Simulation summary

Task: estimate the DFT-PBEsol result for Al<sub>2</sub>PbMn [I4/mmm, #139].
Answer: second-order elastic constant C<sub>12</sub> 67.54 GPa, second-order elastic constant C<sub>13</sub> 34.51 GPa, second-order elastic constant C<sub>33</sub> 93.97 GPa, second-order elastic constant C<sub>44</sub> 1.32 GPa, maximum spin magnetic moment on a single atom 3.308 μ_B and Poisson's ratio (Hill) 0.419

Q: What does BEEF-vdW give for CoFeMoSi [F-43m, #216]?
A: The second-order elastic constant C<sub>12</sub> is 200.5 GPa, the second-order elastic constant C<sub>44</sub> is 105.9 GPa, the maximum spin magnetic moment on a single atom is 1.252 μ_B, the Poisson's ratio (Hill) is 0.352, the longitudinal wave velocity of the polycrystalline aggregate is 6.402 km/s and the polycrystalline transverse sound velocity is 3.057 km/s.

Q: What does vdW-DF2 give for Co2AlSi [Fm-3m]?
A: The second-order elastic constant C<sub>12</sub> is 130.2 GPa, the second-order elastic constant C<sub>44</sub> is 93.82 GPa, the maximum spin magnetic moment on a single atom is 0.621 μ_B, the Poisson's ratio (Hill) is 0.298, the longitudinal wave velocity of the polycrystalline aggregate is 6.745 km/s and the polycrystalline transverse sound velocity is 3.616 km/s.

Q: What does DFT-PBEsol give for NiMn<sub>2</sub>Cr [Fm-3m, #225] (remark: doubtful)?
A: The second-order elastic constant C<sub>12</sub> is 170.3 GPa, the second-order elastic constant C<sub>44</sub> is 120.6 GPa, the maximum spin magnetic moment on a single atom is 2.391 μ_B and the Poisson's ratio (Hill) is 0.362.

Q: What does DFT-PBEsol give for NiFe<sub>2</sub>W [P4/mmm, #123]?
A: The second-order elastic constant C<sub>12</sub> is 226.6 GPa, the second-order elastic constant C<sub>13</sub> is 195.7 GPa, the second-order elastic constant C<sub>33</sub> is 236.6 GPa, the second-order elastic constant C<sub>44</sub> is 202.6 GPa, the maximum spin magnetic moment on a single atom is 0.987 μ_B and the Poisson's ratio (Hill) is 0.278.

Q: What does DFT-PBEsol give for Mn3Pb [Pm-3m] (remark: not the ground state)?
A: The second-order elastic constant C<sub>12</sub> is 104.9 GPa, the second-order elastic constant C<sub>44</sub> is 97.15 GPa, the maximum spin magnetic moment on a single atom is 2.429 μ_B and the Poisson's ratio (Hill) is 0.325.

As measured, MnTe2 (Pa-3) has an ordered moment of 4.28 μB (for Mn, at 4 K).
Q: What does BEEF-vdW give for MnTe<sub>2</sub> (manganese ditelluride) [P-3m1, #164]?
A: The second-order elastic constant C<sub>12</sub> is 17.26 GPa, the second-order elastic constant C<sub>13</sub> is 19.05 GPa, the second-order elastic constant C<sub>33</sub> is 28.51 GPa, the second-order elastic constant C<sub>44</sub> is 8.34 GPa, the maximum spin magnetic moment on a single atom is 3.391 μ_B and the Poisson's ratio (Hill) is 0.312.

Task: estimate the DFT-PBEsol result for ZnCo<sub>3</sub> [P-6m2, #187].
Answer: second-order elastic constant C<sub>12</sub> 198.8 GPa, second-order elastic constant C<sub>13</sub> 106.1 GPa, second-order elastic constant C<sub>33</sub> 360.5 GPa, second-order elastic constant C<sub>44</sub> 87.93 GPa, maximum spin magnetic moment on a single atom 1.542 μ_B and Poisson's ratio (Hill) 0.333

Task: estimate the AM05 result for Co3Pt [Pm-3m].
Answer: second-order elastic constant C<sub>12</sub> 191.5 GPa, second-order elastic constant C<sub>44</sub> 171.5 GPa, maximum spin magnetic moment on a single atom 1.725 μ_B, Poisson's ratio (Hill) 0.286, longitudinal wave velocity of the polycrystalline aggregate 5.453 km/s and polycrystalline transverse sound velocity 2.985 km/s

Q: What does DFT-PBEsol give for ScMnPt2 [I4/mmm]?
A: The second-order elastic constant C<sub>12</sub> is 119.6 GPa, the second-order elastic constant C<sub>13</sub> is 146.3 GPa, the second-order elastic constant C<sub>33</sub> is 266.5 GPa, the second-order elastic constant C<sub>44</sub> is 92.14 GPa, the maximum spin magnetic moment on a single atom is 3.817 μ_B and the Poisson's ratio (Hill) is 0.309.

Q: What does DFT-PBEsol give for MnRuRhGe [F-43m]?
A: The second-order elastic constant C<sub>12</sub> is 190.5 GPa, the second-order elastic constant C<sub>44</sub> is 124.6 GPa, the maximum spin magnetic moment on a single atom is 3.365 μ_B, the Poisson's ratio (Hill) is 0.317, the longitudinal wave velocity of the polycrystalline aggregate is 5.962 km/s and the polycrystalline transverse sound velocity is 3.087 km/s.

Task: estimate the DFT-PBEsol result for AuRh<sub>2</sub>Co [I-4m2, #119].
Answer: second-order elastic constant C<sub>12</sub> 198.6 GPa, second-order elastic constant C<sub>13</sub> 174.8 GPa, second-order elastic constant C<sub>33</sub> 307.7 GPa, second-order elastic constant C<sub>44</sub> 128.5 GPa, maximum spin magnetic moment on a single atom 1.882 μ_B and Poisson's ratio (Hill) 0.313